Simulation summary

Task: estimate the GFN1-xTB (tight binding) result for Ge₂SiC (P4̄m2) (+2.25% uniaxial strain along [110]).
Answer: volume per atom 18 Å3/atom

Q: What does PET-MAD-S 1.6 (machine-learned potential) give for Sc₂CuIn (P4/mmm)?
A: The volume per atom is 20 Å3/atom.

Task: estimate the GAM result for ordered Hf₀.₂₅Ti₀.₇₅O₂ (P2/m).
Answer: volume per atom 11 Å3/atom

Task: estimate the AM05 result for hcp Ru.
Answer: volume per atom 13 Å3/atom
Experimentally, it has a volume of 13.57 Å³/atom (diffraction).

Task: estimate the hybrid DFT (HSE06) result for BaAuSn (P6₃/mmc) (+0.75% biaxial strain in the (11-20) plane).
Answer: volume per atom 33 Å3/atom

Task: estimate the PET-MAD-S 1.6 (machine-learned potential) result for KRbSnCl₆ (P3m1).
Answer: volume per atom 29 Å3/atom

Task: estimate the OFR2 result for Mg₆ZnGa (I4/mmm).
Answer: volume per atom 20 Å3/atom

Q: What does r2SCAN+rVV10 give for VRuCoSi₃ (R3m) (+2% biaxial strain in the (0001) plane)?
A: The volume per atom is 14 Å3/atom.